Simulation summary

[DFT-PBE] ZnK4P2 (R-3m) (remark: doubtful): ⟨ε_∞⟩ = 4.686, directionally averaged long-wavelength refractive index = 2.165
[DFT-PBEsol] InAgTe2 (P-4m2), external pressure of 1.5 GPa (remark: without LO-TO splitting): highest-frequency Γ mode without LO–TO splitting = 186 cm^-1; vs experiment: InAgTe2 (I-42d) at ambient pressure: highest zone-centre phonon = 168 cm⁻¹ (far-infrared reflectivity)
[WC] Rb2FBr (P4/mbm), -1% [100] uniaxial strain: calculated E_g^dir = 3.938 eV
[RPBE] WVO4 (Cmmm): D(E) averaged from about 0.2 eV below to about 0.2 eV above E_F = 0.400 states/eV per atom, spin polarization ratio near the Fermi energy = 74.97 %, largest atomic spin magnetic moment = 1.770 Bohr magnetons
[DFT (LDA)] Cd7Sn (P4/mmm), +1.5% shear strain between [001] and [100]: D(E) averaged from about 0.2 eV below to about 0.2 eV above E_F = 0.333 states/eV per atom, shear stress = -0.123 GPa
[SCAN] KGaOSe (Pmm2) (remark: doubtful: it includes the strain energy of another functional's geometry): formation energy from the elements = -1.26 eV atom⁻¹
[DFT-PBEsol] Nb3N2O3 (Cmc21): formation energy from the elements = -1.85 eV atom⁻¹
[DFT (r2SCAN)] InNaTe2 (I4/mcm): CBM effective mass = 0.25 mₑ